Calculated properties

Task: estimate the LDA result for MgZnSnO₄ in Imma, No. 74 (+2.4% biaxial strain in the (001) plane).
Answer: computed Eg (direct) 0.803 eV

Task: estimate the GW (G0W0@LDA) result for GaAl2N3 in P3m1 (+4.5% shear strain between [11-20] and [1-100]).
Answer: computed Eg (direct) 4.251 eV
Measurements on GaAl2N3 (alloy, P63mc) find a band gap of 4.87 eV (film, optical transmittance and reflectance).

Task: estimate the GW (G0W0@PBE) result for zinc-blende InP in F4̄3m, No. 216.
Answer: computed Eg (direct) 1.100 eV
When it is measured, the band gap is 1.35 eV (300 K).

Q: What does GLLB-SC give for a sheet of SnGeSe2?
A: The computed Eg (direct) is 1.853 eV.

Q: What does HSEsol give for Mg6SiSnGe in Imm2 (+1.6% biaxial strain in the (010) plane) (remark: doubtful: the step to a band edge, which was taken from another method's bands, may not hold here)?
A: The computed Eg (direct) is 0.572 eV.

Task: estimate the PBE0@PBE result for MoWS₄ in P6̄m2, No. 187.
Answer: computed Eg (direct) 2.751 eV
Measurements on MoWS4 (alloy, P63/mmc) find a smallest direct gap of 1.85 eV (photoluminescence).

Task: estimate the GW (G0W0@PBE) result for KCl in P6₃/mmc, No. 194.
Answer: computed Eg (direct) 7.808 eV
Experimentally, KCl (NaCl structure, Fm-3m) has a band gap of 8.5 eV (approximate value).

Task: estimate the optB86b-vdW result for ZrSSe in P3m1 (on the lattice of SnSSe).
Answer: computed Eg (direct) 0.713 eV

Q: What does HSE06@PBE give for MgHf2O5 in Cmcm (+2.25% uniaxial strain along [001])?
A: The computed Eg (direct) is 6.562 eV.

Task: estimate the RPBE result for 4H-Si in P6₃/mmc, No. 194.
Answer: computed Eg (direct) 1.288 eV
Measurements on Si (diamond, Fd-3m) find a smallest direct gap of 3.45 eV (single crystal, onset of direct transitions).

Task: estimate the AM05 result for Li2VNbO6 in Amm2.
Answer: computed Eg (direct) 2.212 eV

Task: estimate the GW (G0W0@PBE) result for KNaGeF₆ in F4̄3m, No. 216 (-1.5% biaxial strain in the (001) plane, other dimensions held).
Answer: computed Eg (direct) 10.47 eV

Q: What does PBE0@PBE give for MgCdSe₂ in R3m, No. 160 (-1% biaxial strain in the (10-10) plane)?
A: The computed Eg (direct) is 2.738 eV.

Q: What does PBE give for an ultrathin sheet of Al₃Se₂S?
A: The computed Eg (direct) is 2.022 eV.

Task: estimate the PBE+D3(BJ) result for KRbSn₂O₃ in R3̄m, No. 166 (+1.6% biaxial strain in the (0001) plane).
Answer: computed Eg (direct) 1.237 eV

Q: What does HSE03 give for MgZn₃O₄ in Pm3̄m, No. 221?
A: The computed Eg (direct) is 3.602 eV.
As measured, MgZn3O4 (alloy, P63mc) has a band gap of 3.83 eV (film, optical absorption).